{"formula": "Br7 Cl1 Mo2 O2", "sg": "P1", "xc": "SevenNet-0+D3(BJ) (machine-learned potential)", "shear modulus (Hill average) [GPa]": 10.19, "Young's modulus (Hill average) [GPa]": 27.58, "highest zone-centre vibration of the computed cell [cm⁻¹]": 763.9, "Poisson's ratio (Hill average)": 0.354}
{"formula": "Ca2 Mg1 Rh3", "sg": "R-3m", "xc": "r2SCAN", "density [g/cm³]": 6.180, "mean distance to the nearest neighbour [Å]": 2.789, "lattice constant a [Å]": 5.521, "lattice constant c [Å]": 12.62, "mean distance from the Mg site to its 6 nearest neighbours [Å]": 2.639}
{"formula": "Cd3 Te4 Zn1", "sg": "R3m", "xc": "r2SCAN+D4", "remark": "doubtful: it includes the strain energy of another functional's geometry", "formation energy [eV/atom]": -0.5}
{"formula": "C", "sg": "Fd-3m", "case": "+2.4% uniaxial strain along [111]", "xc": "PET-OMat-S (machine-learned potential)", "volume [Å³/atom]": 6, "observed": "unstrained C (Fd-3m): volume = 5.67 Å³/atom (323 K, diffraction)"}
{"formula": "Pt4Sn3SiS4", "sg": "P1", "xc": "PET-MAD-S 1.6 (machine-learned potential)", "bulk modulus [GPa]": 120}
{"formula": "Hg1 K2 Te1", "sg": "Fm-3m", "xc": "PBEsol", "formation energy [eV/atom]": -0.7}
{"formula": "O7 Sr2 Ta2", "sg": "Cmcm", "case": "+1.12% shear strain between [100] and [001]", "xc": "RS-DDH", "calculated smallest direct gap [eV]": 5.165, "observed": "unstrained O7 Sr2 Ta2 (Cmcm): band gap = 4.5 eV"}
{"formula": "Al5 Co4 Pt1", "sg": "P4/mmm", "xc": "MACE-MPA-0 (machine-learned potential)", "remark": "without LO-TO splitting", "highest zone-center phonon [cm-1]": 362}